Calculated properties

We ran r2SCAN meta-GGA on anti-K2NiF4-type K4OBr2 and found that its lattice constant a is 5.146 Å, its lattice constant c is 16.52 Å, its density is 2.521 g/cm³, its mean distance to the nearest neighbour is 2.781 Å, its shortest distance from Br to its first shell of neighbours is 3.324 Å and its longest distance from Br to its first shell of neighbours is 3.643 Å. Experimentally, it has a = 5.145, c = 16.527 Å (structure determination).
We ran HSE06+D3 on C5H5Cl3Zr in P21/m (at 1.5 GPa) and found that its lattice constant a is 6.332 Å, its lattice constant b is 10.41 Å, its lattice constant c is 6.539 Å, its density is 2.249 g/cm³ and its mean distance to the nearest neighbour is 1.443 Å.
When Fe3Co3Pt2 in Fmmm, #69 (ε_biax = -1.5% in the (010) plane) is calculated with DFT (PBEsol), the lattice constant a is 7.144 Å, the lattice constant b is 7.418 Å, the lattice constant c is 7.181 Å, the density is 12.82 g/cm³, the mean distance to the nearest neighbour is 2.532 Å and the shortest distance from Fe to its first shell of neighbours is 2.532 Å.
When IrCo8 in I4/mmm, #139 (under 12 GPa pressure) is calculated with DFT (PBEsol), the lattice constant a is 7.341 Å, the lattice constant c is 3.462 Å, the density is 11.81 g/cm³, the mean distance to the nearest neighbour is 2.390 Å, the shortest distance from Co to its first shell of neighbours is 2.376 Å and the longest distance from Co to its first shell of neighbours is 2.515 Å.
When WAl12 in Im-3 is calculated with DFT (PBEsol), the lattice constant a is 7.540 Å, the density is 3.933 g/cm³ and the mean distance to the nearest neighbour is 2.717 Å. When it is measured, a = 7.58 Å (powder diffraction) and the density is 3.88 g/cm³ (cubic).
When Ge5STe4 in C2/m, #12 is calculated with r2SCAN meta-GGA, the lattice constant a is 13.72 Å, the lattice constant b is 4.151 Å, the lattice constant c is 10.12 Å, the density is 5.985 g/cm³, the mean distance to the nearest neighbour is 2.859 Å and the β of the conventional cell is 119.4 °.
We ran r2SCAN meta-GGA on Y7LuC3N in R3m, #160 (under 4.5 GPa pressure) and found that its lattice constant a is 7.034 Å, its lattice constant c is 17.63 Å, its density is 5.589 g/cm³, its mean distance to the nearest neighbour is 2.415 Å, its shortest distance from C to its first shell of neighbours is 2.388 Å and its longest distance from C to its first shell of neighbours is 2.455 Å.
We ran r2SCAN meta-GGA on Sc8Ru6CoRh in Cmmm, #65 (+1.5% axial strain in the [010] direction) and found that its lattice constant a is 6.348 Å, its lattice constant b is 12.95 Å, its lattice constant c is 6.364 Å, its density is 7.163 g/cm³, its mean distance to the nearest neighbour is 2.759 Å and its shortest distance from Ru to its first shell of neighbours is 2.751 Å.
When Pb3SnS4 in Cmmm, #65 (under 4.5 GPa pressure) is calculated with r2SCAN meta-GGA, the lattice constant a is 8.210 Å, the lattice constant b is 11.60 Å, the lattice constant c is 4.100 Å, the density is 7.387 g/cm³, the mean distance to the nearest neighbour is 2.881 Å and the shortest distance from S to its first shell of neighbours is 2.861 Å.
When ZnNbF6 in Fm-3m, #225 is calculated with r2SCAN meta-GGA, the lattice constant a is 7.985 Å, the density is 3.552 g/cm³, the mean distance to the nearest neighbour is 1.984 Å, the shortest distance from Zn to its first shell of neighbours is 2.013 Å and the longest distance from Zn to its first shell of neighbours is 2.013 Å.
When InGa3AlSb5 in Cm, #8 (+1.5% axial strain in the [1-100] direction) is calculated with r2SCAN meta-GGA, the lattice constant a is 7.741 Å, the lattice constant b is 4.386 Å, the lattice constant c is 18.15 Å, the density is 5.230 g/cm³, the mean distance to the nearest neighbour is 2.676 Å and the shortest distance from In to its first shell of neighbours is 2.771 Å.
We ran r2SCAN meta-GGA on HfV2WO10 in P4, #75 (under 10 GPa pressure) and found that its lattice constant a is 6.422 Å, its lattice constant c is 3.913 Å, its density is 6.422 g/cm³, its mean distance to the nearest neighbour is 1.738 Å, its longest distance from W to its first shell of neighbours is 1.900 Å and its change in volume is -14.07 %.
When ZnGaNO in Pca21 is calculated with r2SCAN meta-GGA, the lattice constant a is 5.573 Å, the lattice constant b is 6.425 Å, the lattice constant c is 5.216 Å, the density is 5.872 g/cm³, the mean distance to the nearest neighbour is 1.937 Å and the shortest distance from Ga to its first shell of neighbours is 1.920 Å.
When MgCu2SiSSe3 in Cm (+1.6% biaxial strain in the (001) plane) is calculated with HSE06 hybrid DFT, the lattice constant a is 8.068 Å, the lattice constant b is 8.098 Å, the lattice constant c is 6.618 Å, the density is 4.314 g/cm³, the mean distance to the nearest neighbour is 2.291 Å and the shortest distance from Cu to its first shell of neighbours is 2.315 Å.
When rhombohedral calcium monouranate is calculated with DFT (PBEsol), the lattice constant a is 3.846 Å, the lattice constant c is 17.56 Å, the density is 7.574 g/cm³ and the mean distance to the nearest neighbour is 2.146 Å. Experimentally, it has a = 3.878, c = 17.564 Å and a density of 7.45 g/cm³.
When post-perovskite aluminium oxide (under 1.5 GPa pressure) is calculated with HSE06 hybrid DFT, the lattice constant a is 2.642 Å, the lattice constant b is 8.820 Å, the lattice constant c is 6.932 Å, the density is 4.193 g/cm³, the mean distance to the nearest neighbour is 1.857 Å and the shortest distance from Al to its first shell of neighbours is 1.856 Å. Measurements on Al2O3 (α (corundum), R-3c) at ambient pressure find a density of 3.97 g/cm³ (298 K).
We ran HSE06 hybrid DFT on SrCu2SiS4 in P-42c, #112 and found that its lattice constant a is 5.472 Å, its lattice constant c is 11.52 Å, its density is 3.571 g/cm³, its mean distance to the nearest neighbour is 2.291 Å, its shortest distance from Sr to its first shell of neighbours is 2.801 Å and its longest distance from Sr to its first shell of neighbours is 2.801 Å. When SrCu2SiS4 (trigonal) is measured, the density is 3.825 g/cm³ (from X-ray cell).
When VAl12 in Im-3, #204 is calculated with DFT (PBEsol), the lattice constant a is 7.520 Å, the density is 2.927 g/cm³ and the mean distance to the nearest neighbour is 2.687 Å.
When Mg7ZnO8 in R-3m is calculated with r2SCAN meta-GGA, the lattice constant a is 2.974 Å, the lattice constant c is 58.26 Å, the density is 4.057 g/cm³ and the mean distance to the nearest neighbour is 2.099 Å.
When BaPbTi2O6 in Amm2, #38 is calculated with r2SCAN meta-GGA, the lattice constant a is 7.881 Å, the lattice constant b is 5.662 Å, the lattice constant c is 5.724 Å, the density is 6.973 g/cm³ and the mean distance to the nearest neighbour is 2.034 Å.
When C2H6Cl2SO in P21 is calculated with r²SCAN+D3(BJ), the lattice constant a is 5.604 Å, the lattice constant b is 7.125 Å, the lattice constant c is 7.841 Å, the density is 1.623 g/cm³, the mean distance to the nearest neighbour is 1.340 Å and the β of the conventional cell is 103.1 °.
We ran r2SCAN meta-GGA on AgAl2S4 in P-42m, #111 (ε_biax = +0.5% in the (001) plane) and found that its lattice constant a is 5.081 Å, its lattice constant c is 6.002 Å, its density is 3.109 g/cm³, its mean distance to the nearest neighbour is 2.300 Å, its shortest distance from Ag to its first shell of neighbours is 2.508 Å and its longest distance from Ag to its first shell of neighbours is 2.508 Å.
When anti-ThCr2Si2-type Dy2BiO2 (under 2.5 GPa pressure) is calculated with DFT (PBEsol), the lattice constant a is 3.807 Å, the lattice constant c is 13.12 Å, the density is 9.884 g/cm³ and the mean distance to the nearest neighbour is 2.452 Å. When Dy2BiO2 (ThCr2Si2 type, I4/mmm) at ambient pressure is measured, a = 3.876, c = 13.233 Å.
We ran r2SCAN meta-GGA on Sc4AgNi2Zn in R-3m, #166 and found that its lattice constant a is 4.609 Å, its lattice constant c is 22.68 Å, its density is 5.617 g/cm³ and its mean distance to the nearest neighbour is 2.775 Å.
We ran DFT (PBEsol) on hexagonal tripotassium bismuthide in P63/mmc, #194 and found that its lattice constant a is 6.122 Å, its lattice constant c is 10.87 Å, its density is 3.070 g/cm³, its mean distance to the nearest neighbour is 3.569 Å, its shortest distance from Bi to its first shell of neighbours is 3.535 Å and its longest distance from Bi to its first shell of neighbours is 3.982 Å. Experimentally, it has a = 6.19, c = 10.95 Å (DO18) and a density of 2.98 g/cm³ (hexagonal, calculated density).
We ran DFT (PBEsol) on MnCoIn in I4mm, #107 and found that its lattice constant a is 3.102 Å, its lattice constant c is 9.032 Å, its density is 8.740 g/cm³ and its mean distance to the nearest neighbour is 2.563 Å.
When Lu2ZnNi2 in Immm, #71 (-3% axial strain in the [100] direction) is calculated with r2SCAN meta-GGA, the lattice constant a is 4.005 Å, the lattice constant b is 5.332 Å, the lattice constant c is 7.960 Å, the density is 10.41 g/cm³, the mean distance to the nearest neighbour is 2.574 Å and the shortest distance from Lu to its first shell of neighbours is 2.778 Å.
We ran HSE06 hybrid DFT on fergusonite lutetium orthotantalate in C2/c, #15 (ε_biax = -1% in the (001) plane) and found that its lattice constant a is 6.853 Å, its lattice constant b is 10.77 Å, its lattice constant c is 5.031 Å, its density is 9.835 g/cm³, its mean distance to the nearest neighbour is 1.955 Å and its shortest distance from O to its first shell of neighbours is 1.859 Å. Measurements on unstrained LuTaO4 (phase not stated) find a density of 9.75 g/cm³.
We ran r2SCAN meta-GGA on Li4CdN2 in C2/m, #12 (ε_biax = +2.4% in the (0001) plane) and found that its lattice constant a is 6.376 Å, its lattice constant b is 3.681 Å, its lattice constant c is 7.125 Å, its density is 3.499 g/cm³, its mean distance to the nearest neighbour is 2.053 Å and its shortest distance from Li to its first shell of neighbours is 2.008 Å.
When Li2O in Pnma (at 12 GPa) is calculated with HSE06 hybrid DFT, the lattice constant a is 4.873 Å, the lattice constant b is 2.966 Å, the lattice constant c is 5.597 Å, the density is 2.453 g/cm³, the mean distance to the nearest neighbour is 1.879 Å and the shortest distance from O to its first shell of neighbours is 1.862 Å. In experiments on Li2O (CaF2 type, Fm-3m) at ambient pressure, the density is 2.013 g/cm³.
When YAg2Ga2 in I4/mmm, #139 (under 5 GPa pressure) is calculated with r2SCAN meta-GGA, the lattice constant a is 4.189 Å, the lattice constant c is 10.61 Å, the density is 7.926 g/cm³, the mean distance to the nearest neighbour is 2.601 Å, the shortest distance from Ag to its first shell of neighbours is 2.563 Å and the longest distance from Ag to its first shell of neighbours is 2.563 Å.
We ran r2SCAN meta-GGA on ZrTiZnGa in I-4m2, #119 (ε_biax = -1.2% in the (001) plane) and found that its lattice constant a is 4.128 Å, its lattice constant c is 7.867 Å, its density is 6.791 g/cm³, its mean distance to the nearest neighbour is 2.851 Å, its shortest distance from Ga to its first shell of neighbours is 2.851 Å and its longest distance from Ga to its first shell of neighbours is 2.919 Å.